{"compound": "ZnCd4SeTe4", "space_group": "I-4m2, #119", "method": "PBEsol", "lattice parameter a [Å]": 4.473, "length of lattice vector c [Å]": 31.66, "density [g/cm^3]": 5.790, "mean nearest-neighbor separation [Å]": 2.714}
{"compound": "La2AsSe", "space_group": "Pmmn, #59", "method": "r²SCAN", "lattice parameter a [Å]": 4.350, "unit cell dimension b [Å]": 6.148, "length of lattice vector c [Å]": 8.720, "density [g/cm^3]": 6.148, "mean nearest-neighbor separation [Å]": 3.039}
{"compound": "AlSiO3", "space_group": "P-31m", "method": "HSE06", "lattice parameter a [Å]": 4.710, "length of lattice vector c [Å]": 5.586, "density [g/cm^3]": 3.190, "mean nearest-neighbor separation [Å]": 1.706, "shortest O–neighbor distance in the first coordination shell [Å]": 1.660, "largest O–ligand distance in the first coordination shell [Å]": 1.660}
{"compound": "CuCo3TaTi", "space_group": "R3m, #160", "method": "r²SCAN", "lattice parameter a [Å]": 4.762, "length of lattice vector c [Å]": 11.33, "density [g/cm^3]": 10.50, "mean nearest-neighbor separation [Å]": 2.462}
{"compound": "Al2In3P3Sb2", "space_group": "Imm2, #44", "system": "ε_[100] = +0.5%, uniaxial", "method": "r²SCAN", "lattice parameter a [Å]": 4.264, "unit cell dimension b [Å]": 4.243, "length of lattice vector c [Å]": 29.82, "density [g/cm^3]": 4.522, "mean nearest-neighbor separation [Å]": 2.553, "shortest Al–neighbor distance in the first coordination shell [Å]": 2.436}
{"compound": "Zn5Sm", "space_group": "P6/mmm, #191", "experiment": "a = 5.357, c = 4.268 Å (diffraction)", "method": "PBEsol", "lattice parameter a [Å]": 5.300, "length of lattice vector c [Å]": 4.192, "density [g/cm^3]": 7.771, "mean nearest-neighbor separation [Å]": 2.672}
{"compound": "CuCaO2", "space_group": "Cmmm, #65", "method": "r²SCAN", "lattice parameter a [Å]": 5.392, "unit cell dimension b [Å]": 11.01, "length of lattice vector c [Å]": 3.149, "density [g/cm^3]": 4.819, "mean nearest-neighbor separation [Å]": 2.059, "shortest O–neighbor distance in the first coordination shell [Å]": 1.931}
{"compound": "Hf3Si3N8", "space_group": "C2, #5", "method": "r²SCAN", "lattice parameter a [Å]": 9.278, "unit cell dimension b [Å]": 7.335, "length of lattice vector c [Å]": 6.596, "density [g/cm^3]": 7.485, "mean nearest-neighbor separation [Å]": 1.793, "lattice parameter β (conventional cell) [degrees]": 133.7}
{"compound": "SrBa4O5", "space_group": "I4/m, #87", "method": "HSE06", "lattice parameter a [Å]": 8.631, "length of lattice vector c [Å]": 5.462, "density [g/cm^3]": 5.852, "mean nearest-neighbor separation [Å]": 2.661}
{"compound": "27R-SiC", "experiment": "a = 3.073, c = 67.86 Å (27R), density 3.21 g/cm³ (27R)", "method": "r²SCAN", "lattice parameter a [Å]": 3.077, "length of lattice vector c [Å]": 67.98, "density [g/cm^3]": 3.225, "mean nearest-neighbor separation [Å]": 1.884}
{"compound": "RhLaSi2", "space_group": "Cmcm, #63", "system": "ε_[010] = -1%, uniaxial", "method": "r²SCAN", "lattice parameter a [Å]": 4.345, "unit cell dimension b [Å]": 16.79, "length of lattice vector c [Å]": 4.222, "density [g/cm^3]": 6.426, "mean nearest-neighbor separation [Å]": 2.591, "shortest Si–neighbor distance in the first coordination shell [Å]": 2.371}
{"compound": "Ga4In4Se7Te", "space_group": "P3m1, #156", "method": "r2SCAN+D3(BJ)", "lattice parameter a [Å]": 3.925, "length of lattice vector c [Å]": 33.23, "density [g/cm^3]": 5.313, "mean nearest-neighbor separation [Å]": 2.578}
{"compound": "C2H6N10O2", "space_group": "P-1, #2", "experiment": "a = 4.751, b = 5.91, c = 6.702 Å (single crystal, 298 K, single-crystal X-ray diffraction, on the paper's own axes)", "method": "r2SCAN+D3(BJ)", "lattice parameter a [Å]": 4.758, "unit cell dimension b [Å]": 5.849, "length of lattice vector c [Å]": 6.714, "density [g/cm^3]": 1.931, "mean nearest-neighbor separation [Å]": 1.210, "shortest H–neighbor distance in the first coordination shell [Å]": 1.047}
{"compound": "Ge3SSeTe", "space_group": "Cm, #8", "method": "PBEsol", "lattice parameter a [Å]": 7.084, "unit cell dimension b [Å]": 3.962, "length of lattice vector c [Å]": 9.625, "density [g/cm^3]": 5.614, "mean nearest-neighbor separation [Å]": 2.612, "lattice parameter β (conventional cell) [degrees]": 91.12}
{"compound": "VHfCr2N4", "space_group": "R3m, #160", "method": "PBEsol", "lattice parameter a [Å]": 3.009, "length of lattice vector c [Å]": 28.25, "density [g/cm^3]": 8.762, "mean nearest-neighbor separation [Å]": 2.072}
{"compound": "CaSr2BaS4", "space_group": "Cmmm, #65", "system": "biaxially strained by -2% in the (001) plane", "method": "HSE06", "lattice parameter a [Å]": 8.392, "unit cell dimension b [Å]": 11.86, "length of lattice vector c [Å]": 4.332, "density [g/cm^3]": 3.705, "mean nearest-neighbor separation [Å]": 2.925, "shortest Ba–neighbor distance in the first coordination shell [Å]": 3.078}